Calculated properties

monoclinic Y₂In₂Se in C2/m, monoclinic / HISS / density of states within about 0.4 eV of the Fermi level 0.185 states/eV per atom
Ca2Zn3S4Te in R3m / PBEsol / lowest optical phonon at the zone centre (negative if imaginary) -34.19 cm⁻¹
trigonal RbScS₂O₈ in P-3m1, trigonal / r²SCAN+D3(BJ)-ATM (remark: without LO-TO splitting) / highest zone-center phonon frequency 1303 cm⁻¹
cubic CsNa₂As in Fm-3m, cubic / AM05 / volume 29 Å³ per atom
CuAl2-type Ta₂Ni, (100) plane strained biaxially by +2% / SevenNet-l3i5 (machine-learned potential) / volume 16 Å³ per atom [experiment: unstrained Ta2Ni (I4/mcm): volume 15.55 Å³/atom (diffraction)]
ZrGaCd2 in I4/mmm / PBEsol / volume 20 Å³ per atom
hexagonal LiAgSe in P6₃/mmc, hexagonal / LDA (remark: doubtful: it includes the strain energy of another functional's geometry) / formation energy -0.5 eV per atom
monoclinic CsAgC₂ in C2/m, monoclinic / HSE06+BSE / binding energy of the lowest direct exciton 0.863 eV
orthorhombic Ag₂PbTe₃ in Imm2, orthorhombic / LDA / density of states within about 0.2 eV of the Fermi level 0.310 states/eV per atom / shear modulus (Hill average) 11.31 GPa / Young's modulus (Hill average) 31.44 GPa / Poisson's ratio (Hill average) 0.390 / longitudinal speed of sound in a polycrystal 3.027 km/s / transverse speed of sound in a polycrystal 1.286 km/s
monoclinic HfO₂, ε_[001] = +3%, uniaxial / PBEsol / lowest optical phonon at the zone centre (negative if imaginary) 103.3 cm⁻¹ / mean lattice thermal conductivity at 300 K 10.84 W/(m K) / mean lattice thermal conductivity at 300 K with a single isotope of each element 10.87 W/(m K) [experiment: unstrained HfO2 (monoclinic, P21/c): thermal conductivity 1.14 W/(m K)]
rhombohedral RbYTe₂ in R3m, rhombohedral, lattice parameters set to CsYTe₂ values / B1WC / calculated band gap 2.3 eV
orthorhombic HfSe₂ in Pca2₁, orthorhombic / PBEsol / volume 22 Å³ per atom
NaLi4NBr2 in R-3m / PBEsol / bulk modulus 34 GPa
rhombohedral Ga₅B₃P₈ in R3m, rhombohedral / r2SCAN / volume 17 Å³ per atom
tetragonal HfZr₂SiO₈ in I-42m, tetragonal / OFR2 / calculated band gap 4.1 eV
A-type La₂O₃, (10-10) plane strained biaxially by +0.8% / r2SCAN (remark: without LO-TO splitting) / highest zone-center phonon frequency 440 cm⁻¹ [experiment: unstrained La2O3 (P-3m1): highest zone-centre phonon 408 cm⁻¹ (single crystal, Raman spectroscopy)]